DFT results

Formula	Symmetry	System	Functional	Remark	Result	lab value
cassiterite (O2Sn)	-	-1% biaxial strain parallel to (001)	rigid-ion Morse (force field)	-	lowest optical phonon at the zone centre (negative if imaginary) 160.8 cm⁻¹	-
MoO3	-	two-dimensional structure, uniaxially strained in-plane by +0.5%, normal to a shortest lattice vector	MACE-MPA-0 (machine-learned potential)	-	energy relative to the unstrained cell 0.076 meV/atom; uniaxial stress, positive in tension 0.259 N/m	-
O6PbSc2Sn	No. 148	-	rSCAN	-	formation energy -2.63 eV/atom	-
BrCuIn2Se3	No. 1	+2% uniaxial strain parallel to [100]	DFT (PBE)	-	longest distance from Br to its first shell of neighbours 2.754 Å; mean transverse strain -0.596 %	-
Ag4CaSb2	No. 166	-	DFT (PBE)	-	formation energy -0.28 eV/atom	-
Pd2Si	Fm-3m	-	DFT (PBE)	-	formation energy -0.61 eV/atom	Pd2Si (P-62m): formation enthalpy = -240 kJ/mol, or -0.828 eV/atom (298 K)
LaNdSe6	-	two-dimensional structure	r2SCAN+D3(BJ)	-	largest spin moment on one atom 3.048 μB	-
baddeleyite-type O2Ti	No. 14	-	DFT (PBE)	-	density 4.436 g/cm³; mean distance to the nearest neighbour 1.915 Å; lattice constant a 4.854 Å; lattice constant b 4.909 Å; lattice constant c 5.099 Å; β of the conventional cell 100.2 °	density = 4.72 g/cm³ (akaogiite)
PbSe	-	sheet	DFT (PBEsol)	-	ionization energy 4.40 eV	-
IIn	-	two-dimensional structure, in-plane εxx = εyy = -1.6%	DFT (PBEsol)	-	ionization energy 4.63 eV	-
FH4N-I	-	[1-100], [0001] shear strain component = +4.5%	DFT (PBE)	-	static dielectric constant 4.0	-
ScGaSi2O7	C2	-	DFT (PBE)	-	hole mass (harmonic mean over directions) 2.236 m_e; shear modulus (Hill average) 68.67 GPa; Young's modulus (Hill average) 180.3 GPa; Poisson's ratio (Hill average) 0.313; longitudinal speed of sound in a polycrystal 8.123 km/s	-
Au2CsRb	No. 225	-	DFT (PBE)	-	shear modulus (Hill average) 6.09 GPa; Young's modulus (Hill average) 15.42 GPa; elastic constant C11 20.06 GPa; elastic constant C12 6.51 GPa; elastic constant C44 5.67 GPa	-
BiGe2Sb3Te8	No. 8	-	DFT (PBE)	doubtful: it includes the strain energy of another functional's geometry	formation energy 0.00 eV/atom	-
hexagonal B2V	-	-	DFT (PBEsol)	-	formation energy -0.80 eV/atom	formation enthalpy = -203.9 kJ/mol (hexagonal)
AlCuHf	No. 216	-	DFT (PBEsol)	doubtful	longitudinal speed of sound in a polycrystal 5.175 km/s; transverse speed of sound in a polycrystal 2.806 km/s; elastic Debye temperature 360.2 K	-
FeMnO6Sr4	No. 9	-	PBE+U	-	volume 15.9 Å³/atom	-
permingeatite (Cu3SbSe4)	-	[110], [001] shear strain component = +3%	MACE-MPA-0 (machine-learned potential)	-	energy relative to the unstrained cell 1.201 meV/atom; shear stress 0.543 GPa	-
InBPSb	Pmm2	-	PET-MAD-S 1.6 (machine-learned potential)	without LO-TO splitting	highest zone-center phonon frequency 747 cm-1	-
BBa3O3P	No. 194	-	r2SCAN+rVV10	-	formation energy -2.54 eV/atom	-
Li2SiO3	Cmc21	-2.4% biaxial strain in the (001) plane	PET-MAD-S 1.6+D3(BJ) (machine-learned potential)	-	volume 9.2 Å³/atom	unstrained Li2SiO3 (Cmc21): volume = 9.83 Å³/atom (298 K, diffraction)
LaO8Ta2Y	No. 5	-0.8% biaxial strain parallel to (100)	DFT (PBEsol)	-	energy relative to the unstrained cell 1.549 meV/atom; mean in-plane stress, positive in tension -2.160 GPa	-
ZrYAg6	R-3m	on the lattice of ErYAg6	DFT (PBEsol)	-	mean distance to the nearest neighbour 2.871 Å; mean distance from the Zr site to its 8 nearest neighbours 2.905 Å	-
NiSi2Zr	No. 31	-1% biaxial strain parallel to (010)	DFT (PBEsol)	-	volume 13.9 Å³/atom	-
Ge3Si5	No. 156	-1.5% biaxial strain parallel to (0001)	GFN1-xTB (tight binding)	-	energy relative to the unstrained cell 5.676 meV/atom; mean in-plane stress, positive in tension -2.701 GPa	-
Ba2O6PbZr	No. 225	-1.5% biaxial strain parallel to (111)	r2SCAN+rVV10	doubtful	hole mass (harmonic mean over directions) 1.277 m_e	-
InGaAlAs3	Pmn21	-	DFT-LDA	-	calculated band gap 0.55 eV	-
LiSrTiH6	F-43m	-2% uniaxial strain along [111]	HSE06 hybrid DFT	-	net magnetic moment 0.11 μB/atom	-
Sb4SeTe5	-	two-dimensional structure, in-plane εxx = εyy = +2%	PBE0@PBE	-	electron affinity 4.31 eV	-
AlAsNSb	No. 156	-	DFT (PBE)	-	formation energy 0.41 eV/atom	-
Co7PtPd6	P4/mmm	-	r2SCAN meta-GGA	-	density of states within about 0.4 eV of the Fermi level 0.865 states/eV per atom; spin polarisation near the Fermi level -70.13 %; largest spin moment on one atom 2.094 μB	-
W3N8	Cmmm	-0.5% biaxial strain in the (100) plane	rev-vdW-DF2	-	volume 12.0 Å³/atom	-